* Zn4CdSeTe4 (space group R3m, rhombohedral), (11-20) surface plane, 4.3-Å-thick slab: PBEsol ionization energy 5.5 eV
* beta-silver aluminium oxide: PBEsol lattice constant a 5.350 Å, lattice constant b 6.896 Å, lattice constant c 5.447 Å; vs observed: a = 5.431, b = 6.98, c = 5.375 Å (diffraction, on the paper's own axes)
* WV2O6 (space group P42/mnm), Cu substituting for W, 1 in 4: PBEsol density of states within about 0.4 eV of the Fermi level 0.480 states/eV per atom, spin polarisation near the Fermi level 54.56 %, net spin moment of the cell 10.52 μB, largest spin moment on one atom 1.187 μB
* MoMnGaC (space group P63mc), N substituting for C, 1 in 8: PBEsol substitution energy -0.6 eV
* Pt2MoS5Te (space group Cm, monoclinic): rev-vdW-DF2 formation energy -0.4 eV/atom
* TiVW (space group P4/nmm): PET-OMAD-S (machine-learned potential) lowest optical phonon at the zone centre (negative if imaginary) 64.37 cm⁻¹
* Al2Ga3P4Sb (space group Imm2, orthorhombic): PBEsol volume 22 Å³/atom
* tin germanide Sn3Ge4 (space group C2/m, monoclinic), (100) surface plane, d_slab = 14.1 Å, hydrogen termination: HISS calculated smallest direct gap 0.751 eV
* Hf4CoAg intermetallic (space group P4/mmm, tetragonal), (110) surface plane, 8.9-Å-thick slab: PBEsol work function 3.9 eV
* Ge2SSe (space group P2_1/c, monoclinic), atomically thin sheet, 2 monolayers: HSE12 calculated smallest direct gap 2.200 eV; vs observed: bulk Ge2SSe (alloy, Pnma): smallest direct gap 1.38 eV (polarised absorption and photoreflectance)
* Ni6SiSb (space group P4/mmm, tetragonal), bismuth substitutional on silicon, on 1 of 4 sublattice sites: r2SCAN density of states within about 0.4 eV of the Fermi level 0.669 states/eV per atom
* hafnium titanium sulfide HfTiS4 (space group P2_1, monoclinic): HSE06 calculated smallest direct gap 1.480 eV
* rhombohedral potassium metaniobate, cobalt substitutional on niobium, on 1 of 7 sublattice sites: PBEsol net spin moment of the cell 2 μB, largest spin moment on one atom 1.121 μB
* tantalum niobium vanadium carbide Ta3Nb2VC6 (space group C2/m, monoclinic), neutral vacant niobium site, 36-atom supercell: r2SCAN mean outward shift of the defect site's first shell of neighbours 0.025 Å, largest shift of a host atom 0.167 Å
* Pd4La2As3Te (space group C222, orthorhombic), lead substitutional on arsenic (5-fold site), on 1 of 9 sublattice sites: PBEsol substitution energy 0.9 eV
* V4AlGa5 intermetallic (space group P1, triclinic): r2SCAN density of states within about 0.4 eV of the Fermi level 0.430 states/eV per atom, energy of mixing from V2Al3 and V2Ga3 in the C2/m structure -4.144 meV/atom